Experimentally, unstrained PbTe (rock salt, Fm-3m) has a band gap of 0.32 eV (300 K, earlier experiment). At the DFT-HSE06 level, altaite (lead telluride) (+2.25% uniaxial deformation along [110], cell otherwise fixed) shows a calculated VBM–CBM gap of 1.14 eV.

Measurements on CdSe0.6Te0.4 (hexagonal, P63mc) find a band gap of 1.55 eV (film, optical absorption). At the DFT-HSE06 level, Cd5Se3Te2 (R3m, No. 160) ([0001] axis strained uniaxially by -0.75%) shows a calculated VBM–CBM gap of 1.02 eV.

According to DFT-HSE06, TaW2Mo5 (I4/mmm, No. 139) has a calculated VBM–CBM gap of 0.00 eV.

According to rev-vdW-DF2, IrAg2CuAl4 (P3m1, No. 156) ([11-20] axis strained uniaxially by -0.8%) has a calculated VBM–CBM gap of 0.00 eV.

At the DFT-HSE06 level, TaPO5 (P4/nmm, No. 129) (at the lattice parameters of TaSbO5) shows a calculated VBM–CBM gap of 4.18 eV.

According to WC, BaSrFe2O6 (Fm-3m, No. 225) has a calculated VBM–CBM gap of 0.00 eV.

According to HISS, TaIrNi (P6_3/mmc, No. 194) has a calculated VBM–CBM gap of 0.00 eV.

Experimentally, HfO2 (monoclinic, P21/c) has a band gap of 5.8 eV. At the DFT-HSE06 level, hafnia (P4_2/nmc, No. 137) shows a calculated VBM–CBM gap of 6.33 eV.

According to MS0, Ta2Mn (I4/mcm) has a calculated VBM–CBM gap of 0.00 eV.

At the DFT-PBEsol level, In2Al2P3As (Cmm2, No. 35) shows a calculated VBM–CBM gap of 1.19 eV.

According to r²SCAN-L, NiGaP (F-43m, No. 216) has a calculated VBM–CBM gap of 0.00 eV.

At the DFT-HSE06 level, Ni3Zn3Ge (R-3m, No. 166) shows a calculated VBM–CBM gap of 0.00 eV.

Experimentally, SrTe (Fm-3m) has a smallest direct gap of 3.6 eV (optical spectroscopy). According to DFT-HSE06, strontium telluride (P6_3/mmc, No. 194) has a calculated VBM–CBM gap of 2.63 eV.

According to evGW@r²SCAN, Ca4N2ClI (P-6m2) (-1% uniaxial strain along [11-20]) has a calculated VBM–CBM gap of 4.15 eV.

According to HISS, RuCo2GeSi2 (P4mm) has a calculated VBM–CBM gap of 0.00 eV.

According to DFT-r2SCAN, CsCdP (P-6m2, No. 187) has a calculated VBM–CBM gap of 0.62 eV.

Experiment gives MoAl2 (phase not stated) a band gap of 0 eV (metallic, no gap). At the DFT-r2SCAN level, MoAl2 (P4/mmm) shows a calculated VBM–CBM gap of 0.00 eV.

At the revTPSS level, Co3Al (Fm-3m, No. 225) shows a calculated VBM–CBM gap of 0.00 eV.

According to HSE03, WPt3 (Pm-3m, No. 221) has a calculated VBM–CBM gap of 0.00 eV.

According to DFT-HSE06, KRbAl2O4 (I-4) has a calculated VBM–CBM gap of 5.68 eV.

According to DFT-HSE06, InGa6P7 (I-4m2, No. 119) has a calculated VBM–CBM gap of 2.20 eV.

According to GW (G0W0@r²SCAN), KAu2PSe4 (I222, No. 23) (at 3 gigapascals) has a calculated VBM–CBM gap of 1.38 eV.

At the ωB97X level, YScGaN3 (P3m1, No. 156) ([1-100] axis strained uniaxially by +1.5%) shows a calculated VBM–CBM gap of 6.43 eV.

At the M05-2X level, Mg3Te2S (Cc, No. 9) shows a calculated VBM–CBM gap of 5.19 eV.

At the DFT-r2SCAN level, TaNiP (P6_3/mmc, No. 194) (at the lattice parameters of HfNiP) shows a calculated VBM–CBM gap of 0.00 eV.

At the DFT-HSE06 level, LaScGa2 (P4/mmm, No. 123) ([001] axis strained uniaxially by +0.5%) shows a calculated VBM–CBM gap of 0.00 eV.

According to DFT-PBEsol, HfTa2VC2 (Pm, No. 6) (at the lattice parameters of TiTa2VC2) has a calculated VBM–CBM gap of 0.00 eV.

Measurements on unstrained Ti (P63/mmc) find a band gap of 0 eV (a metal, no gap). According to DFT-PBEsol, α-titanium ([11-20] axis strained uniaxially by +1%) has a calculated VBM–CBM gap of 0.00 eV.

In the lab, GeO2 (P42/mnm) shows a band gap of 4.68 eV (rutile, 10 K, optical absorption). At the DFT (LDA) level, argutite (germania) shows a calculated VBM–CBM gap of 1.52 eV.

According to HSEsol, ZrAuIn (P6_3mc, No. 186) has a calculated VBM–CBM gap of 0.00 eV.

According to WC, La2CuSi (Fm-3m, No. 225) has a calculated VBM–CBM gap of 0.00 eV.

At the DFT-HSE06 level, MgCd3S3Se (P3m1, No. 156) (+2.4% biaxial (0001) strain at constant perpendicular cell length) shows a calculated VBM–CBM gap of 2.00 eV.